crystal  symmetry  case  functional  V/N [Å³/atom]  measured
Al3Cu5Ta4  Amm2  -  PBE  14.4  -
AgBiEu  Pnma  -  r2SCAN  27.9  AgBiEu (P63/mmc): volume = 27.94 Å³/atom (diffraction)
vanadium(III) oxyfluoride  Pca21  -  r2SCAN+U  10.9  -
MnO6Sr2W  I4/m  -  r2SCAN+U  12.9  MnO6Sr2W (P21/c): volume = 12.92 Å³/atom (diffraction)
CaN2Ta2  R-3m  -  r2SCAN  13.4  -
Sc2Si3Y3  P63/mcm  -  PBE  22.5  -
PbFCl-type strontium fluoride iodide  -  -  PBE  30.3  -
BeF6NaY  P21/m  -  r2SCAN  12.3  -
nickel subselenide  Ia-3d  -  r2SCAN  15.2  Ni3Se2 (R32): volume = 15.21 Å³/atom (diffraction)
CeFe4Pd11  C2/m  -  PBE  15.4  -
BaBiCaO6Sc  F-43m  -  r2SCAN  14.2  -
GdMgPt  P-62m  -  PBE  21.9  volume = 21.44 Å³/atom (diffraction)
Co2ZnSi  Fm-3m  -  r2SCAN  10.8  -
Ca4Se5Sr  I4/mmm  -  vdW-DF-cx  26.4  -
C6FeK2N6Ni  Fm-3m  -  r2SCAN  16.4  volume = 15.44 Å³/atom (diffraction)
double perovskite Ba2MgWO6  Fm-3m  -  PBE  13.7  volume = 13.35 Å³/atom (diffraction)
Be2N2Ti4Zr  I4/mmm  -  r2SCAN  12.5  -
MnB2  P6/mmm  no spin  r2SCAN  7.3  MnB2 (P6/mmm): volume = 7.93 Å³/atom (diffraction)
Cl9Cr2Cs3  R3m  -  r2SCAN+U  29.5  Cl9Cr2Cs3 (P63/mmc): volume = 28.85 Å³/atom (diffraction)
Co2ScSn  Fm-3m  -  r2SCAN  15.0  volume = 14.81 Å³/atom (diffraction)
F4O3S2  P-1  -  r2SCAN+D4  14.2  -
Au4CsMn2Zn2  C2/m  -  r2SCAN  22.1  -
Si  Ia-3  -  r2SCAN  18.3  volume = 18.26 Å³/atom (diffraction)
BeCrMnS4  Pnma  -  r2SCAN  16.8  -